Calculations on CuAlI3Br (Cm, monoclinic) (at 1.5 gigapascals) with PBE+D3(BJ) (remark: doubtful) yield a shortest distance from Cu to its first shell of neighbours of 2.668 Å. With DFT (PBE), we obtain for tetragonal potassium hexabromostannate(IV) ((001)-plane biaxial strain: +1.2%) a strain normal to the (001) plane of -1.146 %. Calculations on CdS (cadmium(II) sulfide) (P6_3mc, hexagonal) (using the CdSe cell parameters) with DFT (PBE) yield a calculated smallest direct gap of 0.773 eV. When unstrained CdS (hexagonal, P63mc) is measured, the band gap is 2.42 eV. Calculations on WSSe (P-6m2, hexagonal) ((0001)-plane biaxial strain: +0.8%) with PBE0@PBE (remark: doubtful: the step to a band edge, which was taken from another method's bands, may not hold here) yield a calculated band gap of 1.32 eV. In experiments on WSSe (P3m1), the optical gap is 1.89 eV (film, 1 layer, 4 K, reflectance contrast and photoluminescence).